Calculated properties

compound	space group	case	functional	remark	result	lab value
cubic BaZrO3	Pm-3m	-	HSE06@PBE	-	theoretical band gap E_g 5.06 eV	band gap = 5.0 eV (perovskite, powder, optical spectroscopy)
VMnP₂	Pmn2₁	(010)-oriented surface, film 5.3 angstroms in thickness	PBEsol	doubtful	DOS near E_F (about ±0.2 eV) 0.968 states/eV per atom	-
GaLu₃O₆	R3̄	Pb dopant on a Ga site (site 2 of 2), sublattice concentration 1/4	r2SCAN	-	substitution energy 4.76 eV	-
ordered Hf₀.₅Zr₀.₅SiO₄	I4̄m2	Ga dopant on a Si site (site 1 of 2), sublattice concentration 1/6	PBEsol	doubtful: the moment doesn't fit the electron count, so bands are partly filled on this k-mesh	total magnetic moment per cell 0.768 Bohr magnetons; largest local magnetic moment (spin contribution) 0.077 Bohr magnetons	-